First-principles data

Task: estimate the DFT (PBEsol) result for spinel Si3N4 (under 4.5 GPa pressure) (remark: without LO-TO splitting).
Answer: ω_max(Γ) 973 1/cm
Measurements on Si3N4 (P63/m) at ambient pressure find a highest zone-centre phonon of 1047 cm⁻¹ (Raman).

Task: estimate the PBE+D3(BJ) result for Zn2PI [P3m1] (remark: without LO-TO splitting).
Answer: ω_max(Γ) 351 1/cm

Q: What does LAK give for a nanosheet of C (uniaxial strain of +2% in the sheet plane, transverse to the shortest primitive vector) (remark: without LO-TO splitting)?
A: The ω_max(Γ) is 1569 1/cm.

Task: estimate the PET-OMAD-S (machine-learned potential) result for PbPt2S2Te [P-4m2] (remark: without LO-TO splitting).
Answer: ω_max(Γ) 443 1/cm

Task: estimate the DFT (LDA) result for SnMg2SiN4 [I-4, #82] (uniaxial [100] strain of +0.75%) (remark: without LO-TO splitting).
Answer: ω_max(Γ) 781 1/cm

Q: What does MACE-MPA-0 (machine-learned potential) give for SnGe [F-43m] (at 1 GPa) (remark: without LO-TO splitting)?
A: The ω_max(Γ) is 201 1/cm.

Q: What does DFT (LDA) give for HfTiO4 [F-43m, #216] (remark: without LO-TO splitting)?
A: The ω_max(Γ) is 1004 1/cm.

Q: What does PET-MAD-S 1.6 (machine-learned potential) give for Ti2WMoO8 [Cm, #8] (remark: without LO-TO splitting)?
A: The ω_max(Γ) is 831 1/cm.

Task: estimate the DFT (PBEsol) result for Ga2O3 [R3m, #160] (remark: without LO-TO splitting).
Answer: ω_max(Γ) 699 1/cm
Measurements on Ga2O3 (monoclinic beta, C2/m) find a highest zone-centre phonon of 766.7 cm⁻¹ (single crystal, 300 K, Raman scattering).

Q: What does PET-OMAD-S (machine-learned potential) give for YTaS2 [R-3m] (remark: without LO-TO splitting)?
A: The ω_max(Γ) is 333 1/cm.

Task: estimate the GFN1-xTB (tight binding) result for AlGa2As3 [Imm2, #44] (-1% (001) biaxial strain) (remark: without LO-TO splitting).
Answer: ω_max(Γ) 332 1/cm

Task: estimate the WC result for tetragonal PtS (remark: without LO-TO splitting).
Answer: ω_max(Γ) 483 1/cm

Task: estimate the DFT (PBEsol) result for HfH2 [I4/mmm, #139] (lattice fixed to that of TiH2) (remark: without LO-TO splitting).
Answer: ω_max(Γ) 1622 1/cm

Task: estimate the rigid-ion Morse (force field) result for Cr2MnO4 [I4_1md, #109] (remark: doubtful; without LO-TO splitting).
Answer: ω_max(Γ) 827 1/cm

Q: What does DFT (PBEsol) give for calcite-type GaBO3 [R-3c] (remark: without LO-TO splitting)?
A: The ω_max(Γ) is 1232 1/cm.

Task: estimate the DFT (r2SCAN) result for zinc-blende GaAs [F-43m] (remark: without LO-TO splitting).
Answer: ω_max(Γ) 265 1/cm
In experiments on GaAs (F-43m), the highest zone-centre phonon is 267.5 cm⁻¹ (zone-centre TO phonon).